Bi4As2Se3 [P-3m1] by SevenNet-l3i5+D3(BJ) (machine-learned potential) → mean atomic volume 27.2 Å³/atom
ordered Sn0.2Ge0.8 [Imma], biaxially strained by -1.2% in the (100) plane by hybrid DFT (HSE06) → mean atomic volume 24.8 Å³/atom
L10 TiAl by hybrid DFT (HSE06) → mean atomic volume 16.0 Å³/atom
fluorite-type FeSi2, biaxially strained by +1% in the (111) plane by DFT (r2SCAN) → mean atomic volume 12.8 Å³/atom [measured: unstrained FeSi2 (P4/mmm): volume 12.88 Å³/atom (diffraction)]
LaSrPdAg intermetallic [Amm2] by SevenNet-l3i5 (machine-learned potential) → mean atomic volume 28.8 Å³/atom
indium gallium aluminum antimonide InGa4AlSb6 [P3m1] by PET-MAD-S 1.6 (machine-learned potential) → mean atomic volume 30.0 Å³/atom
ClF [P21/c], at 4.5 GPa by HSE06+D3 → mean atomic volume 16.0 Å³/atom
GaIn2BAs4 [P3m1] by hybrid DFT (HSE06) → mean atomic volume 23.3 Å³/atom
CdZnTe2 [R3m] by bond-order (force field) → mean atomic volume 30.7 Å³/atom
zirconium vanadium antimonide ZrVSb [I4/mmm] by PET-OMat-S (machine-learned potential) → mean atomic volume 19.5 Å³/atom
zinc-blende CdSe [F-43m] by hybrid DFT (HSE06) → mean atomic volume 29.0 Å³/atom [measured: CdSe (P63mc): volume 28.05 Å³/atom (diffraction)]
BaCaAgAu2 intermetallic [I-4m2] by PET-OMAD-S (machine-learned potential) → mean atomic volume 25.8 Å³/atom
Mg8Cu2AlZn [P422], +1% uniaxial strain along [001] by hybrid DFT (HSE06) → mean atomic volume 19.5 Å³/atom
VW intermetallic [Cmmm] by DFT (LDA) → mean atomic volume 14.0 Å³/atom
SrCd2InSn [Fmm2] by DFT-PBEsol → mean atomic volume 26.8 Å³/atom
LuBS3 [C2/m] by optB88-vdW → mean atomic volume 17.5 Å³/atom
indium selenide In4Se3 [R-3m] by hybrid DFT (HSE06) → mean atomic volume 26.5 Å³/atom
Cs3NaMoWO8 [P3m1] by PET-MAD-S 1.6 (machine-learned potential) → mean atomic volume 20.5 Å³/atom
Cu2HgSiS4 [Pc] by hybrid DFT (HSE06) → mean atomic volume 19.6 Å³/atom
nickel carbide Ni3C [R-3c], biaxially strained by +2.4% in the (0001) plane by DFT-PBEsol → mean atomic volume 9.7 Å³/atom
barium oxide BaO [P63mc] by vdW-DF3-opt1 → mean atomic volume 24.0 Å³/atom
BaZnCd3 intermetallic [I4mm] by DFT (LDA) → mean atomic volume 24.5 Å³/atom
WRhAl intermetallic [P3112] by DFT (r2SCAN) → mean atomic volume 14.6 Å³/atom
Y2Ag2Se3S [Cm], at 4 GPa by mBEEF → mean atomic volume 23.9 Å³/atom
CaLa2InO [P4/mmm] by DFT (r2SCAN) → mean atomic volume 25.3 Å³/atom
Cs2Li2Cd2Se3S [C2] by PET-MAD-S 1.6 (machine-learned potential) → mean atomic volume 28.1 Å³/atom
CsSbS2 [R3m] by DFT-PBEsol → mean atomic volume 28.3 Å³/atom [measured: CsSbS2 (P21/c): volume 32.64 Å³/atom (diffraction)]
NbS2 [R-3m], at 1.5 GPa by rVV10 → mean atomic volume 19.8 Å³/atom
P2Se [P21/m] by PET-MAD-S 1.6+D3(BJ) (machine-learned potential) → mean atomic volume 20.9 Å³/atom
IrNi3 [Pm-3m] by DFT (r2SCAN) → mean atomic volume 11.4 Å³/atom
rubidium magnesium bismuth chloride RbMgBiCl6 [P312] by DFT (r2SCAN) → mean atomic volume 32.4 Å³/atom
wurtzite BP [P63mc] by WC → mean atomic volume 11.8 Å³/atom [measured: BP (F-43m): volume 11.68 Å³/atom (diffraction)]